DFT results

With DFT (PBEsol), we obtain for bismuth osmium oxide (Bi2Os2O7) in #227 ((001) in-plane biaxial strain of +0.75%) an energy difference ΔE with respect to the unstrained lattice of 1.182 meV/atom and a mean in-plane stress σ_∥ (positive = tensile) of 2.281 GPa.
With DFT (PBEsol), we obtain for indium gallium aluminum phosphide (InGa3AlP5) in #160 ((0001) in-plane biaxial strain of +0.75%) (remark: doubtful) a mean clamped-ion dielectric constant of 10.33 and a directionally averaged long-wavelength refractive index of 3.214.
With DFT (PBEsol), we obtain for Sn2Ge5Si5 in #156 (+3% [11-20] uniaxial strain) an atomic volume of 24.0 Å³/atom.
With GFN1-xTB (tight binding), we obtain for Mo4S4Se3Te in #156 (+2.25% biaxial strain parallel to (0001), zero out-of-plane strain) (remark: doubtful: it relaxed to a cell whose proportions differ from the given one's by over 8%) an energy difference ΔE with respect to the unstrained lattice of 9.419 meV/atom and a mean in-plane stress σ_∥ (positive = tensile) of 3.368 GPa.
Calculations on ReNbS2Se2 in #156 with DFT-LDA yield a DOS near E_F (about ±0.2 eV) of 0.745 states/eV per atom and a max. atomic spin moment m_s of 0.000 μ_B.
With DFT (PBE), we obtain for HfTi2O6 in C2 a heat of formation of -3.12 eV per atom.
Calculations on hafnium zirconium oxide (HfZrO4) in #115 with DFT (PBE) yield an atomic volume of 11.4 Å³/atom.
With DFT (r2SCAN), we obtain for nickel germanide (Ni2Ge) in #194 (under 1.5 GPa) a lattice parameter along the a axis of 3.972 Å, a c-axis length of 5.019 Å, a theoretical density of 9.204 g cm⁻³, an average nearest-neighbor distance of 2.365 Å, a shortest Ni–neighbor distance in the first coordination shell of 2.293 Å and a d_max from Ni to its first coordination shell of 2.614 Å. In the lab, Ni2Ge (NiAs type, P63/mmc) at ambient pressure shows a = 3.95, c = 5.04 Å.
Calculations on InBN2 in #160 (under 10 GPa) with optB88-vdW yield an electron effective mass of 0.19 m_e.
With B3LYP, we obtain for indium niobium sulfide (InNbS4) in #82 a computed electronic band gap of 2.14 eV.
With GFN1-xTB (tight binding), we obtain for CuPt-ordered In2PAs a lowest zone-center optical phonon frequency (negative if imaginary) of 28.88 cm-1.
With PET-OMat-S (machine-learned potential), we obtain for Al2SbBi in #6 (ordered Pm structure with 56% unlike-atom pairs) an atomic volume of 31.8 Å³/atom.
Calculations on hafnium zirconium nitride (Hf5ZrN6) in #10 ((001) in-plane biaxial strain of +2%) with DFT (PBEsol) yield an atomic volume of 11.7 Å³/atom.
Calculations on an atomically thin sheet of cobalt chromium chloride (CoCrCl6) with DFT (PBE) yield an E_vac − E_CBM of 5.12 eV.
With r2SCAN+rVV10, we obtain for Pb3C2Ge in P3m1 (+4.5% uniaxial strain along [0001], other dimensions held) a computed electronic band gap of 0.00 eV.
Calculations on tin germanide (Sn3Ge7) in #160 ((0001) in-plane biaxial strain of +0.75%) with r2SCAN+rVV10 yield a computed electronic band gap of 0.00 eV.
With optB88-vdW, we obtain for a sheet of GeBi2Se2Te2 (-1% uniaxial strain in its plane, at right angles to a shortest lattice vector) (remark: doubtful) an E_vac − E_CBM of 4.56 eV.
With DFT (PBEsol), we obtain for scandium tantalum oxide (ScTaO4) in #30 (+0.8% [001] uniaxial strain) an atomic volume of 11.6 Å³/atom.
Calculations on a sheet of VSn2PtS8 (+1.6% biaxial strain in its plane) with DFT (PBEsol) yield a DOS near E_F (about ±0.2 eV) of 0.256 states/eV per atom, a near-E_F spin polarization of 99.10 %, a max. atomic spin moment m_s of 1.155 μ_B, an energy difference ΔE with respect to the unstrained lattice of 5.198 meV/atom and an average in-plane stress (tensile positive) of 1.345 N/m.
With optB88-vdW, we obtain for GeSi2O6 in #21 (+2% [100] uniaxial strain, lateral dimensions fixed) a computed direct band gap of 4.420 eV.
With DFT (PBE), we obtain for Ti2VIr3 intermetallic in #156 (under 6 GPa) a computed electronic band gap of 0.00 eV.
Calculations on Ag2PdSn intermetallic in #6 ((100) in-plane biaxial strain of -1%) with DFT (r2SCAN) yield an atomic volume of 17.7 Å³/atom.
Calculations on lead niobium oxide (PbNb2O6) in #146 with DFT (PBEsol) yield an atomic volume of 13.5 Å³/atom. Experimentally, PbNb2O6 (R3m) has a volume of 13.62 Å³/atom (diffraction).
With DFT (r2SCAN), we obtain for InGa3As4 in P3m1 a computed direct band gap of 0.348 eV. Experiment gives In0.25Ga0.75As (alloy, F-43m) a band gap of 1.18 eV (film, strained on GaAs, optical measurement).